First-principles data

[PBE+D3(BJ)] tetragonal iron(II) telluride [#129], 2D slab, 3-layer slab: net magnetic moment μ = 0.99 Bohr magnetons per atom
[LDA] manganese selenite (MnSeO₃) [#62], (100) surface, 12.0 Å thick film (remark: not the ground state): net magnetic moment μ = 1.00 Bohr magnetons per atom
[PBEsol] PdIr₃Co₆ [#6]: net magnetic moment μ = 1.07 Bohr magnetons per atom
[LDA] NiCrO4 [C2/m], sheet, 2 layers: net magnetic moment μ = 0.32 Bohr magnetons per atom
[PBE] CrFe₄(100) surface [#12], 11.4 Å thick film (remark: doubtful): net magnetic moment μ = 1.74 Bohr magnetons per atom
[rev-vdW-DF2] 1T-chromium ditelluride: net magnetic moment μ = 0.80 Bohr magnetons per atom [experiment: saturation moment per atom = 0.7 μB (magnetisation)]
[PBE] NiAs-type chromium antimonide(112̄0) surface [#194], 5.9 Å thick film: net magnetic moment μ = 1.52 Bohr magnetons per atom
[PBE] CoFe, thin film exposing the (110) face, around 10 angstroms thick, outermost iron swapped out for silver: net magnetic moment μ = 1.62 Bohr magnetons per atom
[vdW-DF-C09] VSnO₄(100) surface [#65], 13.0 Å thick film: net magnetic moment μ = 0.17 Bohr magnetons per atom
[PBEsol] MnFe₃(010) surface [#65], 7.9 Å thick film (remark: doubtful): net magnetic moment μ = 1.63 Bohr magnetons per atom
[r2SCAN+rVV10] Fe₃Ni₂, thin film exposing the (001) face, ~13 Å thick ({100} of the parent tetragonal lattice): net magnetic moment μ = 1.96 Bohr magnetons per atom
[PBE] CoPt₂Ni(110) surface [#47], 4.4 Å thick film: net magnetic moment μ = 0.92 Bohr magnetons per atom
[PBE] PdNi₂(112̄0) surface [#164], 5.3 Å thick film: net magnetic moment μ = 0.62 Bohr magnetons per atom
[LDA] manganese disulfide (MnS₂) [#205], (001) surface, 5.5 Å thick film: net magnetic moment μ = 0.99 Bohr magnetons per atom
[PBE] MgRuO3 [R3c]: net magnetic moment μ = 0.40 Bohr magnetons per atom
[rVV10] CdFeBr4 [C2/m]: net magnetic moment μ = 0.67 Bohr magnetons per atom
[HSEsol] Sr3Ti2RuO9 [P-3m1]: net magnetic moment μ = 0.13 Bohr magnetons per atom
[LDA] H₄MgMnO₄, 2D slab (remark: not the ground state): net magnetic moment μ = 0.50 Bohr magnetons per atom
[r2SCAN] FeCoB(110) surface [#69], 3.6 Å thick film: net magnetic moment μ = 1.26 Bohr magnetons per atom
[PBE] Fe₅Ni(100) surface [#65], 6.0 Å thick film: net magnetic moment μ = 2.41 Bohr magnetons per atom
[PBEsol] Co4GeSi3 [Pm]: net magnetic moment μ = 0.07 Bohr magnetons per atom
[r2SCAN] CsCl-type MnPd(110) surface, 17.4 Å thick film (remark: not the ground state): net magnetic moment μ = 2.29 Bohr magnetons per atom
[HSE06] Cr₂Si₂TeS₅, 2D slab (remark: not the ground state): net magnetic moment μ = 0.60 Bohr magnetons per atom
[PBEsol] copper (Cu), thin film exposing the (110) face, around 10 angstroms thick, outermost copper swapped out for iron: net magnetic moment μ = 0.79 Bohr magnetons per atom
[r2SCAN] Fe₃Pt₃Sb₂As [#174]: net magnetic moment μ = 0.97 Bohr magnetons per atom
[PBEsol+U] Ni₂HfTiO₆ [#146]: net magnetic moment μ = 0.40 Bohr magnetons per atom
[r2SCAN] CoAl₆, thin film exposing the (001) face, around 13 angstroms thick, outermost aluminum swapped out for titanium: net magnetic moment μ = 0.08 Bohr magnetons per atom
[r2SCAN] trichromium silicide (Cr₃Si) [#225], (110) surface, 6.0 Å thick film (remark: doubtful): net magnetic moment μ = 0.63 Bohr magnetons per atom
[PW91] La₂NiS₄(100) surface [#139], 9.4 Å thick film: net magnetic moment μ = 0.16 Bohr magnetons per atom
[r2SCAN+rVV10] VSn₂S₆ [#12], 2D slab, 1L: net magnetic moment μ = 0.11 Bohr magnetons per atom
[PBEsol] FeCoB₂, thin film exposing the (010) face, approximately 8 Å thick, indexed in the ordered unit cell, with Ni on the outermost Fe sites: net magnetic moment μ = 0.12 Bohr magnetons per atom
[PBE] NbMnGe₄, thin film exposing the (100) face, thickness ≈ 8 Å, indexed as {001} in the underlying tetragonal cell, Si substituted for the outermost Ge: net magnetic moment μ = 0.29 Bohr magnetons per atom